crystal & space group & system & functional & remark & top zone-centre optical mode [cm⁻¹] & expt. \\
\hline
MgZnPb2As4 & I-4 & +2.4% uniaxial strain along [100] & PET-OMat-S (machine-learned potential) & without LO-TO splitting & 278 & - \\
MgSc₂In & Pmmm & - & r2SCAN meta-GGA & without LO-TO splitting & 256 & - \\
SrCa2Ga2As4 & C2/m & - & DFT (PBEsol) & without LO-TO splitting & 250 & - \\
TaMn & Pm-3m & - & vdW-DF & without LO-TO splitting & 211 & - \\
AuMgCu₂ & P4/mmm & - & HISS & without LO-TO splitting & 275 & - \\
MgB₂C₂ & I4/mcm & - & DFT-LDA & without LO-TO splitting & 1414 & - \\
V₂Sn & I4/mmm & - & GAM & without LO-TO splitting & 299 & - \\
In₂Al₅As₄P₃ & R3m & -0.5% biaxial strain in the (0001) plane & DFT (PBEsol) & without LO-TO splitting & 443 & - \\
cadmium metastannate & Cmcm & - & r2SCAN meta-GGA & without LO-TO splitting & 673 & - \\
B20 PtAl & P2₁3 & -1.6% biaxial strain in the (111) plane & r2SCAN meta-GGA & without LO-TO splitting & 357 & - \\
GaAl5P5As & Cm & at 2 GPa & r2SCAN meta-GGA & without LO-TO splitting & 460 & - \\
ZrHfPt & P4/nmm & on the lattice of ZrTiPt & PET-OMat-S (machine-learned potential) & without LO-TO splitting & 251 & - \\
aluminum monosulfide & Fmm2 & - & SevenNet-l3i5+D3(BJ) (machine-learned potential) & without LO-TO splitting & 573 & - \\
InSbS₄ & P2/m & -1.5% uniaxial strain along [010], other dimensions held & rVV10 & doubtful: it relaxed to a cell whose proportions differ from the given one's by over 8%; without LO-TO splitting & 316 & - \\
NiRu₃ & C2/m & - & HSE12s & without LO-TO splitting & 249 & - \\
CaPtGe & Imm2 & - & SevenNet-0 (machine-learned potential) & without LO-TO splitting & 194 & - \\
BaSrSi & F-43m & - & AM05 & without LO-TO splitting & 180 & - \\
Zn2HgSe2Te & Cm & +2.25% shear strain between [100] and [010] & r2SCAN meta-GGA & without LO-TO splitting & 211 & - \\
BeZn₄Se₃Te₂ & Imm2 & -1.5% uniaxial strain along [010] & DFT (PBEsol) & without LO-TO splitting & 488 & - \\
Ag₅Al & P4/mmm & at 1.5 GPa & EAM (force field) & without LO-TO splitting & 253 & - \\
Sc4SbTe4 & C2/m & -3% uniaxial strain along [001] & PET-MAD-S 1.6 (machine-learned potential) & without LO-TO splitting & 224 & - \\
AlBN₂ & R3m & at 4.5 GPa & r2SCAN meta-GGA & without LO-TO splitting & 1040 & - \\
AlB₄N₅ & I-4 & at 8 GPa & r2SCAN meta-GGA & without LO-TO splitting & 1071 & - \\
9R-zinc sulfide & R3m & - & r2SCAN meta-GGA & without LO-TO splitting & 339 & ZnS (F-43m): highest zone-centre phonon 276.9 cm⁻¹ (inelastic neutron scattering at room temperature) \\
CsH₂I & Pmmn & - & PBEsol+D3(BJ) & without LO-TO splitting & 4058 & - \\
AuGa7 & Fm-3m & - & PET-OMat-S (machine-learned potential) & without LO-TO splitting & 135 & - \\
Eu₂Mg₂SiGe & Pmc2₁ & - & MACE-MPA-0 (machine-learned potential) & without LO-TO splitting & 258 & - \\
Fe₅Ni & P4/mmm & +1.5% uniaxial strain along [001] & DFT (PBEsol) & not the ground state; without LO-TO splitting & 324 & - \\
Sr₂Ca₂Pb₂P₂BiSb & Cm & - & HSE06 hybrid DFT & without LO-TO splitting & 243 & - \\
Mg₃Y₂O₆ & R3m & - & DFT (PBEsol) & without LO-TO splitting & 689 & - \\
Ta2W4Ti & R-3m & - & DFT (PBEsol) & without LO-TO splitting & 276 & - \\
Ga₅Al₃N₆As₂ & P3m1 & - & MACE-MPA-0 (machine-learned potential) & without LO-TO splitting & 671 & - \\